Computed values

crystal; symmetry; case; theory; remark; result; lab value
SrCaCdAsSb; Cmc2₁; uniaxially strained by +2% along [100]; DFT-PBEsol; -; "E_strain 2.568 meV/atom; uniaxial stress (tension positive) 1.443 GPa"; -
Rb₂CaCl₂Br₂; I4/mmm; -; LDA+U; -; computed energy gap 4.1 eV; -
nickel aluminum fluoride (NiAlF₆); C2/m; at the lattice parameters of PtAlF₆; DFT (LDA); -; net magnetic moment μ 0.1 μB per atom; -
magnesium silver tin telluride (MgAg₂SnTe₄); I4̄; uniaxially strained by +1.2% along [100]; DFT-PBEsol; -; atomic volume 33 Å3/atom; -
α-tantalum hemicarbide; P3̄m1; -; rev-vdW-DF2; -; density of states N(E) averaged over approximately EF ± 0.4 eV 0.273 states/eV per atom; -
Ge₄Si₃C; Pm; -; DFT-HSE06; -; atomic volume 19 Å3/atom; -
Sc6As2PSb3; C2/m; -; DFT-PBEsol; -; "crystal density 5.208 g/cm³; mean nearest-neighbour distance 2.724 Å; a 6.766 Å; unit-cell parameter b 11.71 Å; c lattice constant 6.939 Å; interaxial angle β in the conventional cell 109.0 degrees"; -
CdI2-type SiS2; P-3m1; +2.25% uniaxial strain along [11-20]; optB88-vdW; without LO-TO splitting; maximum zone-center phonon frequency (no LO-TO splitting) 542 cm^-1; unstrained SiS2 (bulk chain structure of edge-sharing tetrahedra, Ibam): highest zone-centre phonon = 630 cm⁻¹ (Raman)
SnBrI₃; P2₁; pressurized to 2 GPa; rVV10; -; atomic volume 37 Å3/atom; -
MoAgNi2; Pmm2; -; MACE-MPA-0 (machine-learned potential); -; lowest zone-centre optic mode frequency (negative when imaginary) 62.96 cm^-1; -
cesium lithium aluminum chloride (Cs₂LiAlCl₆); Fm3̄m; +2.25% biaxial strain in (111), no Poisson relaxation; DFT-PBEsol; without LO-TO splitting; maximum zone-center phonon frequency (no LO-TO splitting) 329 cm^-1; -
Ca3Se2Te; P-3m1; -; PET-OMAD-S (machine-learned potential); -; atomic volume 27 Å3/atom; -